## ordered MoSe$_{0.5}$S$_{1.5}$, free-standing 2D crystal, uniaxially strained by -2.4% along a shortest lattice vector
Stillinger-Weber (force field) results
total energy per atom referenced to zero strain: 5.196 meV/atom
in-plane uniaxial stress (+ tensile, − compressive): -2.420 N/m

## Ag$_3$In$_4$ (#139), +0.75% [001] uniaxial strain
r²SCAN results
average lateral strain: -0.343 %

## ordered Cs$_{0.5}$Rb$_{0.5}$Cl (#164), (0001) in-plane biaxial strain of +1%
r²SCAN results
calculated lowest direct bandgap: 5.512 eV

## ZrSiC$_2$ (#160)
r²SCAN results
calculated lowest direct bandgap: 1.305 eV

## TiN (#194)
GGA-PBE results
remark: doubtful
mean magnitude of the group velocity on the Fermi surface: 3.705 10⁵ m/s

## PbSiCSn (#156), under an applied pressure of 2 GPa
rev-vdW-DF2 results
atomic volume: 20 Å³/atom

## NbTa$_2$O$_6$ (#164), (0001) in-plane biaxial strain of -1.2%
CHGNet 0.3.0 (machine-learned potential) results
total energy per atom referenced to zero strain: 2.547 meV/atom
average in-plane stress (σ$_{xx}$ + σ$_{yy}$)/2 (tensile > 0): -2.864 GPa

## ZrSSe, free-standing 2D crystal
GGA-PBE results
EA: 5.2 eV

## TaAl (#221)
r²SCAN results
DOS within ~0.2 eV of E$_F$: 0.905 states/eV per atom
mean magnitude of the group velocity on the Fermi surface: 4.653 10⁵ m/s
energy relative to the CuPt-type phase: 153.6 meV/atom

## CoNiTi$_2$O$_6$ (#146), +1.2% [0001] uniaxial strain
HSE03 results
remark: not the ground state
max. atomic spin moment m$_s$: 2.586 μ_B

## Co$_3$PtNi$_3$ (#160)
EAM (force field) results
lowest zone-centre optic mode frequency (negative when imaginary): 45.92 cm^-1

## Nb$_2$W$_2$Se$_5$Te$_3$ (#6)
r²SCAN results
calculated E$_{gap}$: 0.0 eV

## olivine-type BeAl$_2$O$_4$, applied [001]–[100] shear of +3.38%
MS2 results
electron effective mass: 0.40 m_e

## K$_6$TaNbO$_{16}$ (#5)
GGA-PBE results
ρ: 3.300 g/cm^3
average nearest-neighbor distance ⟨d$_{NN}$⟩: 1.862 angstrom
unit cell dimension a: 10.63 angstrom
unit-cell parameter b: 6.900 angstrom
c: 10.62 angstrom
lattice parameter β (conventional cell): 99.01 °

## InGaSb$_2$N$_4$ (#160)
PET-OMAD-S (machine-learned potential) results
K$_0$: 91 GPa

## PbFI, free-standing 2D crystal, biaxial strain ε$_∥$ = -1.5%
vdW-DF-cx results
lowest zone-centre optic mode frequency (negative when imaginary): 41.62 cm^-1

## FeCoO$_2$ (#156)
GGA-PBEsol results
unit cell dimension a: 3.056 angstrom
c: 13.87 angstrom
ρ: 6.517 g/cm^3
average nearest-neighbor distance ⟨d$_{NN}$⟩: 2.100 angstrom
d$_{min}$(Co–first shell): 2.088 angstrom
maximum first-shell bond length around cobalt: 2.120 angstrom

## Ga$_4$PAsSb$_2$ (#1)
GGA-PBE results
unit cell dimension a: 7.243 angstrom
unit-cell parameter b: 8.379 angstrom
c: 8.385 angstrom
ρ: 5.024 g/cm^3
average nearest-neighbor distance ⟨d$_{NN}$⟩: 2.492 angstrom
d$_{min}$(Ga–first shell): 2.408 angstrom

## CoSb$_2$O$_6$ (#136)
GGA-PBE results
DOS within ~0.4 eV of E$_F$: 0.170 states/eV per atom
spin polarization near the Fermi level: -76.69 %
max. atomic spin moment m$_s$: 2.732 μ_B
measured: ordered moment 3.3 μB (powder, for Co, neutron diffraction)

## KTi2TaO6 (P4mm), P = 10 GPa
HSE03 results
remark: not the ground state
magnetic moment per atom: 0.2 μ_B/atom

## PtTe (R-3m)
PBE+D3(BJ) results
unit cell dimension a: 3.965 angstrom
c: 19.67 angstrom
ρ: 12.01 g/cm^3
average nearest-neighbor distance ⟨d$_{NN}$⟩: 2.604 angstrom
measured: a = 3.953, c = 19.794 Å (single crystal, 200 K, single-crystal X-ray diffraction)

## Cs$_2$TaNbO$_6$ (#25)
r²SCAN results
maximum first-shell bond length around niobium: 1.986 angstrom

## CdI2-type MnI$_2$, under an applied pressure of 4 GPa
rev-vdW-DF2 results
remark: not the ground state
unit cell dimension a: 3.961 angstrom
c: 6.356 angstrom
ρ: 5.937 g/cm^3
average nearest-neighbor distance ⟨d$_{NN}$⟩: 2.825 angstrom
d$_{min}$(I–first shell): 2.825 angstrom
maximum first-shell bond length around iodine: 2.825 angstrom
measured: MnI2 (CdI2 type, P-3m1) at ambient pressure: a = 4.146, c = 6.829 Å (298 K); MnI2 (P-3m1) at ambient pressure: density 5 g/cm³ (given as specific gravity)

## TaNbMo2Co12 (P-6m2)
LDA results
calculated E$_{gap}$: 0.0 eV

## LiSc$_2$Pt (#225)
SCAN results
DOS within ~0.2 eV of E$_F$: 0.761 states/eV per atom
mean magnitude of the group velocity on the Fermi surface: 2.264 10⁵ m/s

## Ruddlesden-Popper Sr$_2$SnO$_4$ (#139)
GGA-PBEsol results
lowest zone-centre optic mode frequency (negative when imaginary): 81.22 cm^-1

## HfZr3Cu2 (P2/m), +1.5% shear strain between [001] and [010]
GGA-PBE results
average nearest-neighbor distance ⟨d$_{NN}$⟩: 2.838 angstrom
d$_{min}$(Cu–first shell): 2.824 angstrom
maximum first-shell bond length around copper: 3.243 angstrom

## ZnTiCSe (#160)
r²SCAN results
formation energy: -0.1 eV per atom

## Cu$_2$ScGaO$_4$ (#164)
r²SCAN results
formation energy: -2.0 eV per atom

## ordered Sn$_{0.4}$Si$_{0.6}$ (#44), at the lattice parameters of Ge$_2$Si$_3$
optB88-vdW results
remark: doubtful
DOS within ~0.2 eV of E$_F$: 0.047 states/eV per atom

## Mn (#229)
GGA-PBEsol results
magnetic moment per atom: 0.6 μ_B/atom

## CaH$_2$O$_2$, free-standing 2D crystal, biaxial strain ε$_∥$ = -1.5%
GGA-PBE results
lowest zone-centre optic mode frequency (negative when imaginary): 237.2 cm^-1